DFT results

formula & symmetry & case & experiment & method & remark & calculated bandgap [eV] \\
\hline
BiS2 & C2/m & +1.6% uniaxial strain along [001] & BiS2 (monoclinic high-pressure phase, C2/m): band gap = 1.1 eV (powder, UV-Vis-NIR spectroscopy) & GW (G0W0 from r2SCAN) & - & 1.65 \\
UCd & P4/mmm & - & - & hybrid DFT (HSE06) & doubtful: it relaxed to a cell whose proportions differ from the given one's by over 8% & 0.00 \\
Cd4CuO5 & R3m & at 8 GPa & - & DFT (r2SCAN) & - & 0.00 \\
Sc2GeTe & I-42d & - & - & r2SCAN+D3(BJ) & - & 0.70 \\